| compound | space group | case | method | result | experimental value |
|---|---|---|---|---|---|
| C7H9BO3 | P2_1/c, #14 | - | HSE06 | calculated minimum direct band gap 4.62 eV; calculated band gap including spin-orbit coupling 4.62 eV | - |
| Na2CeI6 | R-3, #148 | - | r²SCAN+rVV10 | heat of formation -1.4 eV per atom | - |
| IrIn2Ga | I41/amd | - | r2SCAN | electron effective mass m* 0.85 m₀ | - |
| MnAgZn6 | P4/mmm | - | r2SCAN | μ0M 0.35 T; P(EF) -27 % | - |
| Cs2Hg2SnI4 | I4/mmm | - | r²SCAN+rVV10 | ratio of absorption cross-section to particle volume for a small sphere suspended in water at wavelengths of 400 to 700 nm 13 μm²/μm³; ratio of absorption cross-section to particle volume for a small sphere suspended in water at wavelengths of 700 to 1350 nm 6.3 μm²/μm³ | - |
| Fe5Pt | Cmmm, #65 | - | r2SCAN | bulk modulus 191 GPa | - |
| Sr2MgAu3In4 | P-4m2, #115 | - | r2SCAN | bandwidth of hyperbolic dispersion 0.00 eV; average interband ε₂ between 800 and 2500 nm 23 | - |
| Sr5Al2As6 | Pbam, #55 | - | r²SCAN+rVV10 | zz component of the Al electric-field-gradient tensor in its principal axis system 2.26 ×10²¹ V/m²; Al quadrupolar asymmetry parameter ηQ 0.00; magnitude of CQ(Al) 8.00 MHz; maximum aluminum nuclear quadrupole resonance (NQR) frequency 2.40 MHz | - |
| Fr5BrF4 | C2/m | - | r²SCAN+rVV10 | heat of formation -2.6 eV per atom | - |
| Hf2FeCo | P4/mmm, #123 | - | r2SCAN | ε′(633 nm) 10; ε2 at 633 nm 16 | - |
| Hf5ZrN6 | C2/m, #12 | - | r2SCAN | Fermi-level density of states 0.29 per eV per atom | - |
| Tl3MgNi2F9 | P-3m1, #164 | - | r²SCAN+U | average partial charge on thallium by Bader partitioning 0.88 e; average partial charge on magnesium by Bader partitioning 1.80 e; average partial charge on nickel by Bader partitioning 1.50 e; average partial charge on fluorine by Bader partitioning -0.83 e | - |
| Zr4Ir7Ga6 | Im-3m | 193Ir Mössbauer spectrum | r2SCAN | average Mössbauer isomer shift (IS) referenced to iridium metal 0.18 mm/s | - |
| Li15Ta16O48 | R3, #146 | - | r2SCAN | calculated energy gap Eg in the insulating spin channel 4.33 eV | - |
| K2TlGdI6 | C2, #5 | - | r²SCAN+rVV10 | effective density of states in the valence band at 300 K 2e+20 cm⁻³; VB1–VB2 splitting in the spin channel of the VBM 0.15 eV; energy offset to the valence-band maximum of the other spin channel 0.03 eV | - |
| SrCaLaBiO6 | P-4n2, #118 | - | r2SCAN | zz component of the Sr electric-field-gradient tensor in its principal axis system 9.17 ×10²¹ V/m²; Sr quadrupolar asymmetry parameter ηQ 0.92; magnitude of CQ(Sr) 67.6 MHz; maximum strontium nuclear quadrupole resonance (NQR) frequency 10.5 MHz; zz component of the Ca electric-field-gradient tensor in its principal axis system -1.09 ×10²¹ V/m²; Ca quadrupolar asymmetry parameter ηQ 0.00 | - |
| Y8As3PTe4 | R-3m, #166 | - | r²SCAN+rVV10 | average partial charge on yttrium by Bader partitioning 1.74 e; average partial charge on arsenic by Bader partitioning -2.01 e; average partial charge on phosphorus by Bader partitioning -2.12 e; average partial charge on tellurium by Bader partitioning -1.44 e | - |
| Ti2MnCo5B2 | P4/mbm, #127 | - | r2SCAN | bulk modulus 211 GPa | - |
| V2MnRu | P4/mmm, #123 | - | r2SCAN | μ_V 1.47 μB; μ_Mn -2.75 μB; μ_Ru -0.45 μB | - |
| BiCuW2O8 | P-1, #2 | - | r2SCAN | calculated minimum direct band gap 1.43 eV; calculated band gap including spin-orbit coupling 0.93 eV | smallest direct gap 1.95 eV (triclinic, powder, UV-vis absorption) |
| LaMgAgGa | F-43m, #216 | - | r2SCAN | average partial charge on lanthanum by Bader partitioning 1.30 e; average partial charge on magnesium by Bader partitioning 1.44 e; average partial charge on silver by Bader partitioning -1.28 e; average partial charge on gallium by Bader partitioning -1.46 e | - |
| In12Sn3Sb | P4/mmm | - | r2SCAN | Fermi-level density of states 0.45 per eV per atom | - |
| MgHf3Pd12 | P4/mmm, #123 | - | r2SCAN | nearest-neighbour Hf–Pd distance 2.73 Å; NN Pd–Pd separation 2.80 Å; nearest-neighbour Mg–Pd distance 2.81 Å | - |
| GaF3 | Im-3 | - | r²SCAN shifted to the HSE06 gap | RI (long-wavelength limit) 1.44; ε∞ 2.06; refractive index at a wavelength of 589 nm 1.44; constringence 99; optical absorption edge at 1 μm⁻¹ (direct transitions only) 8.06 eV; calculated absorption edge offset above Eg 0.41 eV | GaF3 (R-3c): refractive index 1.457 (at 589 nm, only one index listed) |
| Mg2Ir3P | R-3m, #166 | - | r2SCAN | elastic constant C11 348 GPa; elastic constant C12 136 GPa; elastic constant C13 113 GPa; elastic constant C33 364 GPa; elastic constant C44 61.0 GPa; elastic constant C14 10.8 GPa | - |
| Sr2La4Sb3O2 | I4/mmm | - | r²SCAN+rVV10 | mean atomic volume 29 Å³ per atom | - |
| Y3Te2Se2 | C2/m, #12 | - | r²SCAN+rVV10 | ε′(633 nm) 5.9; ε2 at 633 nm 0.94 | - |
| KAgMnBr6 | P312, #149 | - | r²SCAN+U+rVV10 shifted to the HSE06 gap | calculated absorption edge offset above Eg 0.16 eV; optical absorption edge at 10 μm⁻¹ (direct transitions only) 0.79 eV; α_dir(589 nm) 29 per μm; maximum theoretical PV efficiency for a 0.5-micrometer-thick absorber (direct absorption only) 15.9 % | - |
| C12H20CuN12Na2O18 | P-1 | - | r²SCAN+rVV10 | effective electron mass in the a direction 24 m₀ | - |
| Ba5RhBr5 | C2/m, #12 | - | r²SCAN+rVV10 | energy above the hull (EAH) 44 meV/atom; E_coh 3.98 eV per atom; calculated density 4.46 g/cc | - |
| BaAgSe2 | P4/nmm, #129 | - | r²SCAN+rVV10 | nearest-neighbour Ag–Se distance 2.77 Å; NN Se–Se separation 3.08 Å; nearest-neighbour Ba–Se distance 3.25 Å | - |
| Nb2C | Pnnm | - | r2SCAN | nearest-neighbour Nb–C distance 2.17 Å | - |